Calculated properties

Calculations on Fe1 K2 P2 [Ibam, no. 72] with r²SCAN yield an average volume per atom of 26.4 Å³/atom.
With r²SCAN, we obtain for Fe1 Ir1 O4 [Cmmm, no. 65] an enthalpy of formation of -1.19 eV per atom.
As measured, KNO3 (α, orthorhombic, G0_2, Pnma) has a formation enthalpy of -494.63 kJ/mol (298 K). With GGA-PBE, we obtain for KNO3 [P31] an enthalpy of formation of -0.98 eV per atom.
In the lab, F2 Mn1 (P42/mnm) shows a density of 3.891 g/cm³ (298 K). With r2SCAN+U+rVV10, we obtain for F2 Mn1 [I41/amd, no. 141] a ρ of 3.51 g/cm3.
Calculations on Li5 Mn1 N4 [P-4m2, no. 115] with r²SCAN yield a ρ of 2.47 g/cm3, a decomposition energy ΔE_d (compound minus competing phases) of 54 meV/atom and a crystal binding energy relative to isolated atoms of 3.58 eV per atom.
Calculations on NiCrS2Cl [Pnma] with r²SCAN yield a net magnetic moment μ of 0.20 μ_B/atom.
Experiment gives ZrMo2O8 (phase not stated) a density of 3.9 g/cm³. With r²SCAN, we obtain for ZrMo2O8 [P-3m1] a ρ of 3.71 g/cm3, a decomposition energy ΔE_d (compound minus competing phases) of 6 meV/atom and a crystal binding energy relative to isolated atoms of 6.14 eV per atom.
With GGA-PBE, we obtain for antiperovskite Sr3BiN an enthalpy of formation of -0.87 eV per atom.
Calculations on Br4 O1 W1 [I4, no. 79] (gap: HSE06) with the Bethe-Salpeter equation (on r2SCAN's bands) yield a lowest singlet exciton binding energy from the Bethe–Salpeter equation of 0.332 eV, a splitting between the lowest singlet and the lowest bright exciton of 0.000 meV, a total oscillator strength f_tot of the first bright exciton of 1.91 per nm³, a first bright exciton's oscillator strength in its most strongly absorbed polarisation of 2.9 per nm³ and an exciton singlet–triplet splitting of 611.0 meV.
With HSE, we obtain for Ca2 F6 Sr1 [Immm, no. 71] a theoretical E_g^dir of 9.44 eV.
With r²SCAN, we obtain for Cu2 Hf1 Zn1 [Fm-3m, no. 225] a net magnetic moment μ of 0.00 μ_B/atom.
With r²SCAN, we obtain for AgPb2SbTe4 [P4/mmm] a theoretical E_g of 0.00 eV.
Calculations on KNO [P21/c] with r2SCANh yield a theoretical E_g^dir of 3.83 eV, a ρ of 2.46 g/cm3 and a decomposition energy ΔE_d (compound minus competing phases) of 13 meV/atom.
When Mn1 O1 (Fm-3m) is measured, the ordered moment is 5 μB (for Mn, neutron diffraction). With r2SCAN+rVV10, we obtain for Mn1 O1 [I-4m2, no. 119] a maximum local magnetic moment of 3.84 Bohr magnetons, a J_s of 0.00 T and a FM stabilisation energy against the most favourable competing order of -292 meV per magnetic atom.
Calculations on Al8 Mn4 Th1 [I4/mmm, no. 139] with r²SCAN yield an average volume per atom of 16.0 Å³/atom.
Experiment gives K3YV2O8 (P-3m1) a volume of 16.37 Å³/atom (293 K, diffraction). With r²SCAN, we obtain for glaserite-type K3YV2O8 an average volume per atom of 16.3 Å³/atom.
Calculations on Au1 O2 Sc1 [P63/mmc, no. 194] (start: r²SCAN) with G₀W₀@r2SCAN yield a lowest direct QP gap from one-shot GW starting from r2SCAN of 3.36 eV and a G₀W₀/r²SCAN gap difference E_g(direct) − E_g(fundamental) of 0.00 eV.
Calculations on Pd2 Tl1 [Pnma, no. 62] with r²SCAN yield an average volume per atom of 17.4 Å³/atom.
Calculations on K3 S4 V1 [Cmc21, no. 36] (non-spin-polarized) with GGA-PBE yield a ρ of 2.11 g/cm3 and a crystal binding energy relative to isolated atoms of 3.70 eV per atom.
Calculations on Al1 Ga1 O3 [P63/mmc, no. 194] with HSE yield an average volume per atom of 9.5 Å³/atom.
Calculations on spinel AlV2O4 [Fd-3m, no. 227] with r²SCAN yield an enthalpy of formation of -2.83 eV per atom.
With GGA-PBE, we obtain for Ba1 Ge1 Ni1 [Pnma, no. 62] an enthalpy of formation of -0.51 eV per atom.
With r²SCAN, we obtain for RbNaLi3Br5 [P21] an average volume per atom of 30.5 Å³/atom.
Calculations on Br2 Nb1 Se2 [C2/m, no. 12] with vdW-DF-cx yield a net magnetic moment μ of 0.00 μ_B/atom.